Simulation summary

ZrPb2 (Cmcm, no. 63) / HSE06 hybrid DFT / calculated band-gap energy: 0.00 eV
CaSbO2Cl (P2_1/m, no. 11) / r²SCAN+D3(BJ) (remark: without LO-TO splitting) / ω_max(Γ): 655 cm⁻¹
rock-salt InN (Fm-3m), +3% uniaxial strain along [110] / optB88-vdW / N(E) within ~0.2 eV of E_F: 0.191 states/eV per atom / Fermi velocity averaged over the Fermi surface: 2.767 10⁵ m/s / E_strain: 8.747 meV/atom / longitudinal stress in uniaxial tension (+) or compression (−): 6.786 GPa
Ba2SrMnReO8 (R3m, no. 160) / optB88-vdW (remark: doubtful: it includes the strain energy of another functional's geometry) / enthalpy of mixing ΔH_mix from the R-3m end members Ba2SrMn2O8 and Ba2SrRe2O8: -4.509 meV/atom
Mg4ZnO5 (Immm, no. 71), -2% isotropic strain within the (010) plane / PET-OMat-S (machine-learned potential) / E_strain: 7.371 meV/atom / mean in-plane stress (negative in compression): -6.402 GPa
RbAg2AuS2 (C2/m) / HSE06 hybrid DFT / calculated band-gap energy: 2.75 eV
CuPN2 (I-42d, no. 122), +0.8% [001] uniaxial strain / r2SCAN meta-GGA / cell length a: 4.447 angstrom / lattice parameter c: 7.732 angstrom / mass density: 5.323 g cm⁻³ / nearest-neighbor distance averaged over all atoms: 1.758 angstrom / shortest bond length from N to its first coordination sphere: 1.645 angstrom / first-shell N bond distance (max.): 1.645 angstrom; vs expt.: unstrained CuPN2 (I-42d): a = 4.503, c = 7.616 Å (powder X-ray diffraction)
Ru2Ge3 (P-4c2), -1.5% biaxial strain in the (001) plane / r2SCAN meta-GGA / lattice strain perpendicular to the (001) planes: 1.347 %
RbInSbH (P3m1) / DFT-LDA / volume: 27.4 A^3/atom
10H-ZnS (P63mc), +1.5% biaxial strain in the (11-20) plane / GGA-PBEsol / E_strain: 3.757 meV/atom / mean in-plane stress (negative in compression): 2.084 GPa
TaRu2In (Fm-3m, no. 225) / r²SCAN+rVV10 / enthalpy of formation: -0.44 eV/atom
Ir3Si2 (C2/m, no. 12) / r2SCAN meta-GGA / volume: 14.1 A^3/atom
Ca3InO (Pm-3m) / LAK / enthalpy of formation: -1.55 eV/atom
Rb2TaSBr5 (I4mm) / r2SCAN meta-GGA (remark: without LO-TO splitting) / ω_max(Γ): 476 cm⁻¹
Ti2Co (I4/mmm) / HSE06 hybrid DFT / volume: 14.8 A^3/atom; vs expt.: Ti2Co (Fd-3m): volume 12.70 Å³/atom (diffraction)
Mg6InSn (P4/mmm, no. 123) / r2SCAN meta-GGA / phonon-limited in-plane resistivity ρ_ab at 300 K: 7.638 μΩ cm / phonon-limited resistivity along the c axis at 300 K: 8.637 μΩ cm / λ_e-ph: 0.375 / electron MFP at 300 K: 14.57 nm
Nb10MnRe (I4/mmm, no. 139) / MS0 / volume: 16.9 A^3/atom
Y2ErAuZn2 (P-3m1) / PBEsol+SOC / N(E) within ~0.2 eV of E_F: 1.503 states/eV per atom / maximum spin magnetic moment on a single atom: 2.316 Bohr magnetons / largest single-atom μ_orb (magnitude): 3.214 Bohr magnetons
Ba3GaO5 (I4/mcm, no. 140) / AM05 (remark: doubtful: it includes the strain energy of another functional's geometry) / enthalpy of formation: -2.41 eV/atom
WPt2S2Se4 (P3m1, no. 156) / r²SCAN+rVV10 / volume: 20.8 A^3/atom
Mg2Si3 (Pnnm, no. 58) / PET-OMat-S (machine-learned potential) / volume: 19.2 A^3/atom
GeSn2 (P3m1, no. 156), +1.5% [0001] uniaxial strain / HSE06 hybrid DFT / N(E) within ~0.4 eV of E_F: 0.079 states/eV per atom / E_strain: 1.981 meV/atom / longitudinal stress in uniaxial tension (+) or compression (−): 1.363 GPa
Sr4SSe3 (P4/mmm, no. 123) / DFT-LDA / lowest optical phonon frequency at Γ (imaginary shown as negative): 50.34 cm⁻¹
NaS (C2/m, no. 12) / PBEsol+D3 / calculated lowest direct bandgap: 1.359 eV
HfTa3CN3 (P3m1, no. 156) / WC / N(E) within ~0.2 eV of E_F: 0.372 states/eV per atom
HfTe2 (P63mc), at 1.5 GPa / rVV10 (remark: without LO-TO splitting) / ω_max(Γ): 181 cm⁻¹
ZrZnGa2 (P4/mmm, no. 123), at 1.5 gigapascals / SG4 / volume: 16.0 A^3/atom
Al4PAs2Sb (R3m, no. 160), +2% [0001] uniaxial strain / GGA-PBEsol / volume: 24.0 A^3/atom
Ti3Al (Pm-3m), on the lattice of Ti3In / HSE06 hybrid DFT (remark: doubtful) / Fermi velocity averaged over the Fermi surface: 3.072 10⁵ m/s
Rb2KZrOF5 (I4mm) / r²SCAN+D3(BJ)-ATM (remark: without LO-TO splitting) / ω_max(Γ): 773 cm⁻¹
CaAgSbO4 (I-4) / MACE-MPA-0 (machine-learned potential) (remark: doubtful: it relaxed to a cell whose proportions differ from the given one's by over 8%; without LO-TO splitting) / ω_max(Γ): 711 cm⁻¹
InAl3N2As2 (P3m1, no. 156), -0.5% isotropic strain within the (11-20) plane / HSE06 hybrid DFT / calculated band-gap energy: 0.00 eV